Simulation summary

formula & symmetry & system & method & remark & mean atomic volume [Å³ per atom] & observed \\
\hline
HfPtZn2 & Fm-3m, no. 225 & - & MACE-MPA-0 (machine-learned potential) & - & 15.9 & - \\
LiPbSb & P4/nmm, no. 129 & - & PET-OMAD-S+D3(BJ) (machine-learned potential) & - & 23.6 & - \\
AgZn2Al & I-4m2, no. 119 & - & DFT-HSE06 & - & 16.0 & - \\
ScCuSnS3 & Ama2, no. 40 & - & PET-OMat-S (machine-learned potential) & - & 20.1 & - \\
ZrRuTe & F-43m, no. 216 & - & PET-OMat-S (machine-learned potential) & - & 21.0 & - \\
InGe & P4/mmm, no. 123 & - & DFT-r2SCAN & - & 22.3 & - \\
tetragonal zircon BiVO4 & I41/amd & - & DFT-HSE06 & - & 14.3 & volume 14.63 Å³/atom (diffraction) \\
Pb3MgSnTe5 & R3m, no. 160 & - & B3LYP & doubtful: this method may have relaxed the cell to another structure than the given one & 36.8 & - \\
InGaAsSb & Pmm2, no. 25 & -1.5% uniaxial strain along [100] & DFT-PBEsol & - & 28.2 & - \\
Ti3Pt2Ga & P4/mmm, no. 123 & - & DFT (LDA) & - & 14.7 & - \\
PdNiSi2 & Pmm2 & - & vdW-DF2 & - & 14.5 & - \\
SbAsO4 & I41/a & - & BEEF-vdW & - & 12.7 & SbAsO4 (P21/m): volume 14.65 Å³/atom (diffraction) \\